## ZrNb<sub>4</sub> [#166]
HSE06 results
volume: 19 Å3/atom

## Nb<sub>3</sub>IrPt<sub>2</sub> [#123]
LDA results
volume: 16 Å3/atom

## Zr<sub>4</sub>RuCu [#65], under biaxial strain of -0.5% in the (100) plane
PET-OMAD-S (machine-learned potential) results
volume: 19 Å3/atom

## SrAgBi [#186]
HSE06 results
volume: 30 Å3/atom
measured: SrAgBi (P63/mmc): volume = 29.10 Å³/atom (diffraction)

## In<sub>3</sub>AlAs<sub>2</sub>P<sub>2</sub> [#42]
PBEsol results
volume: 25 Å3/atom

## HfTa<sub>2</sub>Nb<sub>3</sub>C<sub>6</sub> [#99]
PET-MAD-S 1.6 (machine-learned potential) results
volume: 11 Å3/atom

## WPt<sub>2</sub>Cu [#65]
SevenNet-l3i5 (machine-learned potential) results
remark: doubtful: it relaxed to a cell whose proportions differ from the given one's by over 8%
volume: 15 Å3/atom

## PdGeS<sub>3</sub> [#12]
rVV10 results
volume: 22 Å3/atom

## Ba<sub>4</sub>La<sub>2</sub>AlInO<sub>2</sub> [#139]
r2SCAN results
volume: 30 Å3/atom

## TaWNb<sub>2</sub>C<sub>4</sub> [#25]
r2SCAN results
volume: 11 Å3/atom

## MgTaRh2 [P4/mmm]
PBEsol results
volume: 15 Å3/atom

## Fe3GaAl2 [P4/mmm]
LDA results
volume: 11 Å3/atom

## AgSeO4 [P-1]
OFR2 results
volume: 15 Å3/atom

## Nb<sub>3</sub>B<sub>4</sub> [#71]
mBEEF results
volume: 10 Å3/atom
measured: volume = 10.97 Å³/atom (diffraction)

## CuHg<sub>2</sub>GaTe<sub>3</sub>S [#1]
PET-OMat-S (machine-learned potential) results
volume: 30 Å3/atom

## NiAs-type IrSn [#194]
PET-OMat-S (machine-learned potential) results
volume: 20 Å3/atom
measured: volume = 19.05 Å³/atom (diffraction)